Formula	Space group	Case	observed	Functional	Result
Cd2Hg2SeTe3	R3m	-	-	PBEsol0+SOC	computed minimum vertical band gap 0.494 eV
LiTiRuSb	#216	-	-	r²SCAN	computed minimum vertical band gap 1.696 eV
Li4CuNBrCl	Imm2	+0.5% biaxial strain in the (010) plane	-	GW (G0W0@r2SCAN)	computed minimum vertical band gap 2.176 eV
ordered Hf0.5Ti0.5SnC2	#156	-	-	HSE12s	computed minimum vertical band gap 2.105 eV
Ba2Sb2S5	#14	-	-	HSE	computed minimum vertical band gap 2.259 eV
In4Al3As2Sb5	#160	under uniaxial strain of +3% in the [0001] direction	-	HISS	computed minimum vertical band gap 0.332 eV; strain energy 8.492 meV atom⁻¹; uniaxial tensile stress (negative in compression) 3.008 GPa
RbCsPtF6	#149	-	-	HSE	computed minimum vertical band gap 5.001 eV
RbSnH	#11	in the KSnH lattice	-	HSE	computed minimum vertical band gap 1.120 eV
full-Heusler Fe2GaV	-	-1.5% equibiaxial strain in (001)	-	HSE	computed minimum vertical band gap 1.661 eV; strain energy 8.158 meV atom⁻¹; avg. in-plane stress (+ = tension) -7.884 GPa
ZrPtSSe3	P3m1	+1.5% biaxial strain in the (0001) plane	-	HISS+SOC	computed minimum vertical band gap 1.387 eV
ordered GaP0.25As0.25Sb0.5	#25	under uniaxial strain of -1.5% in the [010] direction	-	B3PW91	computed minimum vertical band gap 0.988 eV
RhSbS	P213	-	-	GGA-PBEsol	computed minimum vertical band gap 1.139 eV
MgBr2	#122	-	MgBr2 (P-3m1): band gap = 8.2 eV	HSE	computed minimum vertical band gap 5.526 eV
Cd5S2SeTe2	R3m	-	-	HSE	computed minimum vertical band gap 0.848 eV
MgZnGeSe4	#82	-	-	DSH	computed minimum vertical band gap 3.440 eV
NaBiSn2O6	R3	-	-	HSE	computed minimum vertical band gap 4.206 eV
NaSr2SbO	#123	-	-	rSCAN	computed minimum vertical band gap 0.778 eV
Mg3HgSe4	P-43m	-	-	r2SCAN0	computed minimum vertical band gap 3.181 eV
BaCaBiTaO6	#146	-	-	SOGGA11-X	computed minimum vertical band gap 6.084 eV
Ga3B4P7	#119	at p = 3 GPa	-	DD-r2SCANH	computed minimum vertical band gap 1.071 eV
CaMg2N2	#164	under uniaxial strain of -1.5% in the [0001] direction	unstrained CaMg2N2 (P-3m1): band gap = 3.25 eV (powder, optical reflectance)	MN15-L	computed minimum vertical band gap 2.607 eV
NaInTiF6	#149	-	-	HISS	computed minimum vertical band gap 4.617 eV; Voigt–Reuss–Hill shear modulus 7.22 GPa; Hill Young's modulus EH 19.53 GPa; elastic constant C11 40.19 GPa; elastic constant C12 25.54 GPa; elastic constant C13 14.15 GPa
BiSAt	#11	+4.5% [100] uniaxial strain, lateral dimensions fixed	-	PBE0	computed minimum vertical band gap 2.816 eV
SnZnSeTe	#186	-	-	RS-DDH	computed minimum vertical band gap 1.228 eV
In2ZnSiN4	#6	-	-	HSE	computed minimum vertical band gap 1.547 eV
K2PdC2	P-3m1	-	smallest direct gap = 2.55 eV (powder, diffuse reflectance)	HSE	computed minimum vertical band gap 2.318 eV
Ag3PS4	#31	-1% equibiaxial strain in (100)	unstrained Ag3PS4 (Pmn21): optical gap = 2.43 eV (at room temperature, by diffuse reflectance)	HISS	computed minimum vertical band gap 2.902 eV
Ca2NI	#194	+2% equibiaxial strain in (10-10)	-	r²SCAN	computed minimum vertical band gap 2.830 eV
ordered CdS0.75Se0.25	#25	-	-	HSE	computed minimum vertical band gap 1.840 eV
ordered K0.5Rb0.5AgO2	#38	at p = 5 GPa	-	HSE	computed minimum vertical band gap 2.789 eV
CsH2I	#59	-	-	HISS	computed minimum vertical band gap 5.851 eV
Mg3ZnO4	Cmmm	+1% biaxial strain in the (001) plane	-	evGW@r2SCAN	computed minimum vertical band gap 6.900 eV